La₂PN (21-34) surface (space group R-3m) by r2SCAN => E_surf 0.73 J/m^2
CuTi₆Hf₆C₄N₆ (space group Pm) by r2SCAN => crystal density 9.46 g/cc, crystal binding energy relative to isolated atoms 6.94 eV/atom, N(E_F) 0.247 per eV per atom
GaRbO₂ (space group I-42d), zinc dopant on a gallium site (ZnGa) by the study of a defect (r2SCAN, against HSE06's band edges, with one trapped carrier's self-interaction removed) => impurity formation energy for a Fermi level at the center of the band gap 0.43 eV
MnSrO₃ (space group Pnma) by r2SCAN => highest magnetic moment on any atom 2.40 μB, magnetisation μ_0M 0.00 T, energy of the lowest non-ferromagnetic order relative to the ferromagnetic state -143 meV per magnetic atom; vs observed: MnSrO3 (Pm-3m): ordered moment = 2.6 μB (for Mn, 77 K, neutron diffraction)
MnHAsO₃ (space group P-31m) by r2SCAN+U+rVV10 => formation enthalpy -1.52 eV/atom
Ag15CuNbP15N32 (space group I-4) by r2SCANh => calculated bandgap 2.26 eV
Hf₂Sr₃O₇ (space group Ccce) by HSE06 => calculated direct gap E_g^dir 5.73 eV
La4Cu2Te3 (space group Cmc21), (113) surface by r2SCAN => E_surf 0.81 J/m^2
Hg₄Ti₅ (space group P4/nmm) by r2SCAN => formation enthalpy -0.06 eV/atom
Mg₂₆AgSe₂₆I (110) surface (space group F-43m) by r2SCAN => E_surf 0.51 J/m^2
HfLa₆PbO₁₂ (space group R-3) by r2SCAN+rVV10 => net magnetic moment μ 0.00 μ_B/atom
Cs₃KTe₂O₆ (space group P-3m1) by r2SCAN+rVV10 => CBM effective mass 1.47 m0
ordered Sn₀.₁₂₅Ge₀.₈₇₅ (space group P6₃mc) by r2SCAN => formation enthalpy 0.04 eV/atom
Au2MoO4 (space group P42/mcm) by HSE06 => calculated bandgap 0.82 eV
GaPtMg₂ (10-12) surface (space group P6₃/mmc) by r2SCAN => WF 3.81 eV
AlRh₃ (space group I4/mmm) by r2SCAN => net magnetic moment μ 0.00 μ_B/atom